Relaxed structures from a DFT study of Ti on C's site in SiC (F-43m); Ti relaxed off the site, like an interstitial beside a vacancy

They can include metastable forms, forms that only their symmetry keeps from distorting, and reference structures, such as a clean host or a free molecule. Many lattices were held, and may come from another functional.

A supercell with the defect (31 C, 32 Si and 1 Ti atoms, charge +1, net moment 1 μB), relaxed in r2SCAN:
64
Lattice="0 8.7081 0 -8.7081 0 0 0 0 8.7081" pbc="T T T"
Si -2.148 6.562 0.005
Si -8.571 0.139 0.138
C -5.444 3.266 1.049
C -3.259 1.08 1.079
C -1.181 3.337 1.053
C -3.261 5.449 1.073
C -7.63 5.451 1.079
C -5.373 7.528 1.053
C -1.053 7.656 1.11
Ti -6.876 1.834 1.833
Si -4.296 2.169 2.169
Si -6.541 4.414 2.169
Si -2.215 4.391 2.175
Si -4.319 6.495 2.175
Si -0.029 6.52 2.184
Si -2.19 8.681 2.184
Si -0.351 2.276 2.275
Si -6.434 8.359 2.275
C -5.444 1.049 3.265
C -1.181 1.053 3.336
C -7.66 3.266 3.266
C -3.277 3.268 3.267
C -5.442 5.433 3.267
C -1.11 5.441 3.269
C -7.656 7.528 3.336
C -3.269 7.6 3.269
Si -6.541 2.169 4.413
Si -2.215 2.176 4.391
Si -4.355 4.354 4.354
Si -0.033 4.363 4.363
Si -6.534 6.495 4.391
Si -2.175 6.535 4.37
Si -4.346 8.676 4.363
Si -0.013 8.696 4.368
C -3.261 1.073 5.448
C -5.442 3.268 5.433
C -1.11 3.269 5.44
C -7.637 5.449 5.448
C -3.267 5.442 5.442
C -5.441 7.6 5.44
C -7.63 1.08 5.45
C -1.087 7.623 5.461
Si -4.319 2.176 6.494
Si -0.029 2.185 6.519
Si -6.534 4.391 6.494
Si -2.175 4.37 6.535
Si -4.339 6.535 6.535
Si -6.525 8.681 6.519
Si -2.148 0.006 6.562
Si -8.704 6.562 6.562
C -5.373 1.053 7.528
C -7.656 3.337 7.528
C -3.269 3.269 7.599
C -5.441 5.441 7.599
C -1.087 5.461 7.623
C -3.248 7.623 7.623
C -1.053 1.11 7.656
C -7.599 7.656 7.656
Si -6.434 2.276 8.358
Si -2.19 2.185 8.681
Si -4.346 4.363 8.676
Si -0.013 4.369 8.696
Si -6.525 6.52 8.68
Si -4.341 8.696 8.696

A supercell with the defect (107 C, 108 Si and 1 Ti atoms, charge +1, net moment 1 μB), relaxed in r2SCAN:
216
Lattice="0 13.0622 0 -13.0622 0 0 0 0 13.0622" pbc="T T T"
Si -4.351 0 -0.001
Si 0 8.712 -0.001
Si -2.147 10.915 0.014
Si -12.925 0.138 0.137
C -9.803 3.26 1.046
C -7.608 1.075 1.075
C -3.268 1.092 1.092
C -5.446 3.266 1.084
C -1.192 3.352 1.056
C -7.625 5.438 1.076
C -11.987 5.455 1.075
C -3.298 5.472 1.082
C -9.797 7.617 1.084
C -5.441 7.622 1.083
C -1.095 7.624 1.086
C -11.97 9.795 1.092
C -7.591 9.765 1.082
C -3.254 9.809 1.09
C -9.711 11.871 1.056
C -5.439 11.968 1.086
C -1.05 12.013 1.12
Ti -11.233 1.83 1.834
Si -8.644 2.166 2.165
Si -4.36 2.179 2.178
Si -10.897 4.419 2.165
Si -6.53 4.359 2.166
Si -2.236 4.408 2.182
Si -8.704 6.533 2.166
Si -4.37 6.544 2.176
Si -0.016 6.545 2.177
Si -10.884 8.702 2.178
Si -6.519 8.693 2.176
Si -2.187 8.706 2.179
Si -8.655 10.827 2.182
Si -4.357 10.876 2.179
Si -0.02 10.86 2.188
Si -6.518 13.047 2.177
Si -2.203 13.043 2.188
Si -0.363 2.28 2.276
Si -10.783 12.7 2.276
C -9.801 1.047 3.263
C -5.446 1.085 3.265
C -1.19 1.058 3.349
C -12.015 3.262 3.263
C -7.623 3.264 3.263
C -3.282 3.273 3.273
C -9.799 5.44 3.263
C -5.453 5.443 3.263
C -1.105 5.456 3.265
C -11.978 7.617 3.265
C -7.62 7.61 3.263
C -3.276 7.62 3.267
C -9.789 9.781 3.273
C -5.443 9.787 3.267
C -1.102 9.781 3.275
C -12.005 11.872 3.349
C -7.607 11.958 3.265
C -3.282 11.961 3.275
Si -8.712 4.351 4.35
Si -10.896 2.167 4.42
Si -6.53 2.167 4.357
Si -2.235 2.183 4.406
Si -4.37 4.36 4.359
Si -0.04 4.362 4.362
Si -10.896 6.533 4.357
Si -6.534 6.528 4.354
Si -2.19 6.541 4.361
Si -8.703 8.693 4.359
Si -4.357 8.706 4.359
Si -0.007 8.699 4.363
Si -10.88 10.828 4.406
Si -6.522 10.873 4.361
Si -2.187 10.876 4.36
Si -8.701 13.023 4.362
Si -0.019 13.044 4.374
Si -4.363 13.055 4.363
C -7.624 1.077 5.438
C -9.799 3.264 5.44
C -5.453 3.263 5.442
C -11.986 5.439 5.438
C -7.626 5.437 5.436
C -3.275 5.444 5.444
C -9.8 7.61 5.442
C -5.447 7.616 5.443
C -1.097 7.619 5.449
C -7.618 9.788 5.444
C -3.27 9.793 5.45
C -5.443 11.965 5.449
C -11.987 1.076 5.454
C -3.297 1.083 5.471
C -1.105 3.265 5.455
C -11.98 9.765 5.471
C -9.798 11.958 5.455
C -1.1 11.963 5.455
Si -8.704 2.167 6.532
Si -4.37 2.177 6.543
Si -0.016 2.178 6.544
Si -10.896 4.359 6.532
Si -6.535 4.355 6.527
Si -2.19 4.362 6.54
Si -8.708 6.528 6.527
Si -4.358 6.535 6.534
Si -0.01 6.537 6.536
Si -10.886 8.693 6.543
Si -6.528 8.704 6.534
Si -2.181 8.711 6.54
Si -8.701 10.873 6.54
Si -4.352 10.882 6.54
Si -0.005 10.876 6.542
Si -10.885 13.047 6.544
Si -6.526 13.053 6.536
Si -2.187 13.058 6.542
C -9.797 1.085 7.617
C -5.44 1.084 7.622
C -1.095 1.086 7.624
C -11.978 3.266 7.617
C -7.62 3.263 7.61
C -3.276 3.267 7.619
C -9.8 5.443 7.61
C -5.447 5.443 7.615
C -1.097 5.449 7.619
C -11.979 7.623 7.622
C -7.62 7.616 7.615
C -3.269 7.622 7.622
C -9.795 9.787 7.619
C -5.44 9.794 7.622
C -1.092 9.799 7.63
C -11.977 11.968 7.624
C -7.614 11.965 7.619
C -3.264 11.971 7.63
Si -4.345 -0.001 8.717
Si 0 0 8.711
Si -10.884 2.179 8.702
Si -6.519 2.177 8.692
Si -2.187 2.18 8.705
Si -8.703 4.36 8.692
Si -4.357 4.36 8.705
Si -0.007 4.364 8.699
Si -10.886 6.544 8.692
Si -6.528 6.534 8.704
Si -2.181 6.541 8.71
Si -8.703 8.705 8.705
Si -4.35 8.713 8.712
Si -0.001 8.718 8.717
Si -10.883 10.876 8.705
Si -6.522 10.882 8.71
Si -2.171 10.892 8.723
Si -8.699 13.055 8.699
C -11.971 1.092 9.795
C -7.591 1.083 9.765
C -3.253 1.09 9.809
C -9.789 3.273 9.78
C -5.444 3.267 9.787
C -1.102 3.275 9.78
C -7.619 5.444 9.787
C -11.98 5.472 9.765
C -3.27 5.45 9.792
C -9.795 7.619 9.787
C -5.44 7.622 9.793
C -1.092 7.631 9.798
C -11.972 9.809 9.809
C -7.613 9.793 9.792
C -3.26 9.803 9.802
C -9.788 11.961 9.78
C -5.432 11.971 9.798
C -1.078 11.985 9.813
Si -8.656 2.183 10.827
Si -10.88 4.407 10.827
Si -2.147 0.014 10.915
Si -4.357 2.18 10.876
Si -0.02 2.19 10.859
Si -6.522 4.362 10.872
Si -2.186 4.362 10.876
Si -8.701 6.54 10.872
Si -4.352 6.541 10.881
Si -0.005 6.543 10.875
Si -10.883 8.706 10.876
Si -6.522 8.711 10.881
Si -2.171 8.723 10.891
Si -13.049 10.916 10.915
Si -8.701 10.876 10.876
Si -4.34 10.891 10.891
Si -10.873 13.043 10.859
Si -6.519 13.058 10.875
C -9.712 1.058 11.871
C -12.005 3.35 11.871
C -5.439 1.086 11.968
C -1.05 1.121 12.013
C -7.608 3.265 11.958
C -3.282 3.275 11.96
C -5.444 5.449 11.965
C -9.798 5.455 11.958
C -1.1 5.456 11.963
C -11.977 7.624 11.968
C -7.614 7.619 11.965
C -3.264 7.631 11.97
C -9.788 9.78 11.96
C -5.432 9.799 11.97
C -1.078 9.814 11.985
C -11.941 12.013 12.013
C -7.607 11.963 11.963
C -3.249 11.985 11.985
Si -10.788 2.275 12.701
Si -6.518 2.178 13.047
Si -2.204 2.19 13.042
Si -8.702 4.36 13.023
Si -0.019 4.375 13.043
Si -10.885 6.544 13.047
Si -10.873 10.859 13.042
Si -8.688 13.044 13.043
Si -4.364 4.364 13.054
Si -6.527 6.536 13.053
Si -2.187 6.544 13.057
Si -8.699 8.699 13.054
Si -4.346 8.717 13.061
Si -6.519 10.876 13.057

A supercell with the defect (31 C, 32 Si and 1 Ti atoms, charge +1, net moment 1 μB), relaxed in HSE06 with r2SCAN's correction to the forces for the k-mesh:
64
Lattice="0 8.6873 0 -8.6873 0 0 0 0 8.6873" pbc="T T T"
Si -2.142 6.547 0.003
Si -8.547 0.142 0.141
C -5.438 3.251 1.04
C -1.183 3.326 1.049
C -5.363 7.507 1.049
C -3.253 1.074 1.075
C -7.615 5.436 1.075
C -3.256 5.433 1.067
C -1.05 7.639 1.105
Ti -6.846 1.843 1.839
Si -4.285 2.163 2.16
Si -6.527 4.404 2.16
Si -2.211 4.38 2.166
Si -4.309 6.478 2.166
Si -0.029 6.504 2.176
Si -2.186 8.66 2.176
Si -0.347 2.264 2.257
Si -6.425 8.343 2.257
C -5.439 1.04 3.255
C -1.18 1.049 3.325
C -7.649 3.25 3.255
C -3.271 3.257 3.257
C -5.432 5.418 3.257
C -1.11 5.425 3.259
C -7.64 7.509 3.325
C -3.264 7.579 3.259
Si -4.345 4.344 4.34
Si -0.034 4.352 4.349
Si -4.337 8.655 4.349
Si -6.525 2.164 4.402
Si -2.21 2.17 4.375
Si -6.519 6.479 4.375
Si -2.17 6.52 4.356
Si -0.014 8.676 4.352
C -7.615 1.075 5.436
C -3.254 1.067 5.433
C -5.431 3.258 5.418
C -1.111 3.258 5.425
C -7.622 5.435 5.433
C -3.262 5.427 5.427
C -5.431 7.579 5.425
C -1.086 7.604 5.446
Si -2.141 0.006 6.544
Si -4.309 2.17 6.474
Si -0.029 2.179 6.5
Si -6.519 4.381 6.474
Si -2.17 4.36 6.516
Si -8.683 6.548 6.544
Si -4.329 6.52 6.516
Si -6.51 8.66 6.5
C -5.362 1.048 7.506
C -7.641 3.327 7.506
C -1.049 1.105 7.641
C -3.264 3.258 7.579
C -5.431 5.425 7.579
C -1.086 5.447 7.603
C -7.584 7.641 7.641
C -3.242 7.603 7.603
Si -6.425 2.264 8.334
Si -2.186 2.179 8.657
Si -4.338 4.351 8.65
Si -0.014 4.356 8.672
Si -6.51 6.503 8.657
Si -4.333 8.675 8.672

A supercell with the defect (31 C, 32 Si and 1 Ti atoms, charge +1, net moment 1 μB), relaxed in PBEsol with r2SCAN's correction to the forces for the k-mesh:
64
Lattice="0 8.7165 0 -8.7165 0 0 0 0 8.7165" pbc="T T T"
Si -2.148 6.57 0.002
Si -8.568 0.151 0.149
C -5.46 3.258 1.045
C -1.188 3.334 1.049
C -5.385 7.53 1.049
C -3.264 1.076 1.077
C -7.642 5.455 1.077
C -3.268 5.45 1.071
C -1.05 7.668 1.106
Ti -6.82 1.898 1.894
Si -4.288 2.172 2.17
Si -0.338 2.252 2.245
Si -6.546 4.43 2.17
Si -2.215 4.392 2.173
Si -4.327 6.503 2.173
Si -0.032 6.526 2.183
Si -6.466 8.38 2.245
Si -2.192 8.687 2.183
C -5.461 1.042 3.262
C -1.184 1.05 3.333
C -7.676 3.258 3.262
C -3.279 3.27 3.269
C -5.448 5.439 3.269
C -1.114 5.443 3.268
C -7.668 7.534 3.333
C -3.275 7.604 3.268
Si -6.545 2.174 4.428
Si -2.215 2.177 4.387
Si -4.36 4.359 4.354
Si -0.04 4.365 4.363
Si -6.541 6.504 4.387
Si -2.176 6.543 4.37
Si -4.353 8.679 4.363
Si -0.015 8.704 4.362
C -5.447 3.271 5.437
C -1.116 3.268 5.443
C -3.273 5.446 5.445
C -5.45 7.603 5.443
C -7.642 1.076 5.455
C -3.267 1.071 5.45
C -7.648 5.452 5.45
C -1.089 7.629 5.464
Si -4.327 2.178 6.498
Si -0.032 2.186 6.521
Si -6.541 4.391 6.498
Si -2.177 4.374 6.538
Si -4.345 6.542 6.538
Si -6.533 8.686 6.521
Si -2.147 0.005 6.567
Si -8.713 6.571 6.567
C -5.384 1.049 7.532
C -7.669 3.335 7.533
C -3.276 3.268 7.603
C -5.451 5.442 7.603
C -1.09 5.464 7.629
C -3.254 7.629 7.629
C -1.049 1.107 7.67
C -7.612 7.669 7.67
Si -6.466 2.252 8.373
Si -2.194 2.185 8.684
Si -4.354 4.365 8.674
Si -0.016 4.366 8.701
Si -6.533 6.525 8.684
Si -4.353 8.703 8.7
